Simulation summary

cubic CuGaAl4O8 (F-43m), Mg on the Al site, 1 in 8 by PBEsol => near-Fermi-level density of states (DOS, window half-width ≈ 0.4 eV) 0.206 states/eV per atom
ordered GaSe0.5S0.5, 2D sheet by LDA => conduction band minimum below the vacuum level 4.07 eV
monoclinic W3S4Se2 (Cm) by PBE+D3(BJ) => mean interlayer distance 6.178 Å
Sb2Te3 (R-3m) by PBE+D3(BJ) => length of lattice vector a 4.264 Å, c 29.74 Å, crystallographic density Dx 6.662 g cm⁻³, ⟨dNN⟩ 3.029 Å, mean interlayer distance 9.913 Å; vs expt.: a = 4.267, c = 30.451 Å (Bi2Te3-type rhombohedral, 300 K, hexagonal setting, neutron powder diffraction), density 6.5 g/cm³ (300 K)
cubic zirconium orthosilicate (F-43m), neutral vacancy on the Si sublattice, 24-atom cell by PBE => calculated widest band gap in the vicinity of the Fermi level 2.958 eV, calculated highest occupied to lowest unoccupied eigenvalue gap 0.000 eV; vs expt.: undoped ZrSiO4 (I41/amd): band gap 7.1 eV (estimate from synchrotron-excited luminescence spectra)
hexagonal diamond (carbon), (10-11)-oriented surface, 12.5 Å film, hydrogen-capped by PBE => ionization energy 3.06 eV
monoclinic ordered Ga0.8Al0.2P0.4As0.6 (Cm) by PBEsol => mh* (harmonic average over directions) 0.171 mₑ
trigonal ordered Mg0.5Zn0.5O (P3m1), P on the O site (next to 3 Mg and 1 Zn), 1 in 18 by WC => total spin moment per cell 1 μ_B, maximum site-projected spin moment 0.626 μ_B
Cd2HgF6 (Immm), (100) surface, 7.7 Å film by HSE06@PBE => ionization energy 8.95 eV
Zn2TeSe (P-4m2), As substituting for Se, 1 in 8 by PBEsol (remark: doubtful) => ΔE_sub 1.63 eV
tetragonal ordered Hf0.5Zr0.5N (P4/mmm), W on the Zr site, under -0.8% of biaxial strain in the (001) plane, 1 in 8 by revPBE (remark: doubtful: it includes the strain energy of another functional's geometry) => ΔE_sub 3.63 eV
orthorhombic ordered Hf0.5Zr0.5O2 (100) surface (Cmmm), 3.4 Å film by PBEsol => specific surface energy 2.12 J/m^2